DFT results

Crystal, Space group, Theory, Volume [Å³ per atom], experimental value
PdPtBr4, #2, r²SCAN+rVV10, 27, -
RhF7, #44, r²SCAN, 15, -
KCuZrTe3, #63, r²SCAN, 30, -
RbSmSe2, #166, r²SCAN+rVV10, 31, "volume 31.26 Å³/atom (153 K, diffraction)"
LuAg2Si2, #139, r²SCAN, 18, -
Zr3Ni2CuAl3, P-62m, r²SCAN, 16, -
SrMnBi2, #139, PBE, 30, volume 30.32 Å³/atom (diffraction)
K7As3, #194, HSE06, 35, -
CoScI4F, P-42c, r²SCAN+U, 37, -
TlCuF3, #140, r²SCAN+rVV10, 14, -
silver hexaselenohypodiphosphate, #148, optB86b-vdW, 22, Ag2PSe3 (P212121): volume 22.54 Å³/atom (diffraction)
post-perovskite CaPtO3, -, vdW-DF3-opt2, 11, volume 11.40 Å³/atom (diffraction)